DFT results

[r2SCAN] CoNiP (space group P4/nmm, tetragonal): cell volume per atom = 11 Å³ per atom
[PBEsol] ordered In0.8Ga0.2N (space group I4/m, tetragonal), uniaxial strain ∥ [100]: +0.8%: cell volume per atom = 12 Å³ per atom
[HSE06] MoCoGaC (space group P-6m2): cell volume per atom = 12 Å³ per atom
[LDA] CsCl-type RuAl: cell volume per atom = 13 Å³ per atom [lab value: volume = 13.39 Å³/atom (diffraction)]
[PET-OMat-S+D3(BJ) (machine-learned potential)] C10H8N2S2 (space group P21/c, monoclinic), under 1.5 GPa pressure: cell volume per atom = 10 Å³ per atom [lab value: C10H8N2S2 (P21/c) at ambient pressure: volume = 10.94 Å³/atom (153 K, diffraction)]
[PBEsol] Ru2FeAl (space group Fm-3m, cubic), -0.8% isotropic strain within the (110) plane (remark: not the ground state): cell volume per atom = 13 Å³ per atom
[PBEsol] NaMgSbI6 (space group P312, trigonal): cell volume per atom = 38 Å³ per atom
[PBEsol] zinc-blende CdSe (space group F-43m, cubic), uniaxial strain ∥ [111]: +1.5%: cell volume per atom = 28 Å³ per atom [lab value: unstrained CdSe (P63mc): volume = 28.05 Å³/atom (diffraction)]
[MACE-MPA-0 (machine-learned potential)] AgCuSe2 (space group P21/c, monoclinic): cell volume per atom = 21 Å³ per atom
[rev-vdW-DF2] Mo2VReTe8 (space group Imm2), -1% biaxial strain in the (010) plane: cell volume per atom = 25 Å³ per atom
[rev-vdW-DF2] Ti2TaC (space group P63/mmc, hexagonal): cell volume per atom = 14 Å³ per atom
[PBEsol] TiMnIrRu (space group P42/mmc): cell volume per atom = 14 Å³ per atom